First-principles data

With hybrid DFT (HSE06), we obtain for MgIn2HfO6 (space group R-3) (-0.5% uniaxial strain along [1-100]) a calculated bandgap of 4.26 eV.
Calculations on Pb₃CdSe₂Te₂ (space group R3̄m, #166) (+0.75% (112̄0) biaxial strain) with DFT (r2SCAN) yield a volume of 30.5 Å3/atom.
With rVV10, we obtain for Si₂H₄O₂SSe (space group Pc, #7) a volume of 14.8 Å3/atom.
Calculations on ordered TiP₀.₅Sb₀.₅ (space group P6₃/mmc, #194) (uniaxial strain ε = -2% along [112̄0]) with PET-OMat-S (machine-learned potential) yield a volume of 17.9 Å3/atom.
With DFT-PBEsol, we obtain for the Co-Pt-Zn compound CoPt₅Zn₄ (space group P4/mmm, #123) (remark: without LO-TO splitting) a maximum zone-center phonon frequency (no LO-TO splitting) of 242 cm⁻¹.
With DFT (r2SCAN), we obtain for Fe5Si (space group Cmmm) (remark: doubtful: it includes the strain energy of another functional's geometry) a formation energy per atom of -0.08 eV per atom.
With DFT-PBEsol, we obtain for Ca3Cd (space group Cmcm) a volume of 34.6 Å3/atom.
In the lab, unstrained Si (Ia-3) shows a volume of 18.26 Å³/atom (diffraction). Calculations on Si (space group Ia3̄, #206) (uniaxial strain ε = +3.6% along [001]) with modified Tersoff (force field) yield a volume of 17.9 Å3/atom.
With hybrid DFT (HSE06), we obtain for Ir7Pd2 (space group P-31m) (on the lattice of Ir7Ni2) a near-Fermi-level density of states (DOS, window half-width ≈ 0.2 eV) of 0.768 states/eV per atom.
With DFT-PBEsol, we obtain for manganese silver selenide (MnAg₃Se₄) (space group I4̄2m, #121) (nonmagnetic calculation) a near-Fermi-level density of states (DOS, window half-width ≈ 0.4 eV) of 0.659 states/eV per atom and a ΔE vs. FM start of 346.8 meV per Mn atom.
Calculations on the Ni-Cu-Al compound Ni₂CuAl₃ (space group P3m1, #156) (constrained to the Ni₂AgAl₃ lattice) with mBEEF yield a near-Fermi-level density of states (DOS, window half-width ≈ 0.2 eV) of 0.443 states/eV per atom.
Calculations on Ti₃Si₅C₈ (space group P3m1, #156) (-1% (112̄0) biaxial strain) with MACE-MPA-0 (machine-learned potential) yield a volume of 11.4 Å3/atom.